DFT results

MoTi5N6 (space group P4/mmm, tetragonal) by GGA-PBEsol (remark: without LO-TO splitting) -> maximum zone-center phonon frequency (no LO-TO splitting) 611 cm-1
PtAg (space group Fddd, orthorhombic) by PET-MAD-S 1.6 (machine-learned potential) -> highest zone-center phonon frequency of the computed cell 185.2 cm-1
SrAl (space group R-3m, rhombohedral) by MACE-MPA-0 (machine-learned potential) -> cell volume per atom 36.7 Å³/atom
Ruddlesden-Popper Ba2SnO4 (space group I4/mmm, tetragonal), +2% uniaxial strain along [110] by AM05 -> ⟨ε_∞⟩ 4.271, mean long-wavelength refractive index 2.067
ZrZnGa2 (space group P4/mmm), at 1.5 GPa by PET-MAD-S 1.6 (machine-learned potential) (remark: without LO-TO splitting) -> maximum zone-center phonon frequency (no LO-TO splitting) 236 cm-1
NbCoGe (space group P63mc, hexagonal) by GGA-PBEsol -> electronic density of states near the Fermi level (within about 0.2 eV) 0.269 states/eV per atom, modulus of rigidity (Hill average) 98.58 GPa, E_Hill 252.2 GPa, stiffness matrix element C11 350.3 GPa, stiffness matrix element C12 153.7 GPa, stiffness matrix element C13 121.7 GPa
TiRh2Li (space group P4/mmm), on the lattice of TiRh2Zn by MS-PBEl -> electronic density of states near the Fermi level (within about 0.2 eV) 0.428 states/eV per atom, mean Fermi speed 5.689 10⁵ m/s
AsSeCl (space group C2/m, monoclinic) by DFT-LDA -> hole eff. mass (directional harmonic avg.) 0.649 m0, modulus of rigidity (Hill average) 13.07 GPa, E_Hill 34.21 GPa, Voigt-Reuss-Hill Poisson ratio ν_VRH 0.308
SiGe9 (space group I-4m2, tetragonal) by GGA-PBEsol (remark: doubtful: the gap is so narrow that the bands may be inverted) -> average electron effective mass 0.12 m0
Rb2TlKH4 (space group Cmmm, orthorhombic), on the lattice of CsRb2KH4 by GGA-PBEsol -> lowest q = 0 optical phonon frequency ν_opt (minus sign if imaginary) -266.1 cm-1
Ru5Ni (space group P4/mmm, tetragonal) by r²SCAN -> density ρ 11.93 g/cm³, mean nearest-neighbour (NN) spacing 2.618 angstrom, length of lattice vector a 2.660 angstrom, cell length c 11.10 angstrom, mean bond length between the Ru site and its 12 nearest neighbours 2.653 angstrom
hcp Ir (space group P63/mmc) by DFT-LDA -> cell volume per atom 14.0 Å³/atom [expt.: Ir (Fm-3m): volume = 14.15 Å³/atom (diffraction)]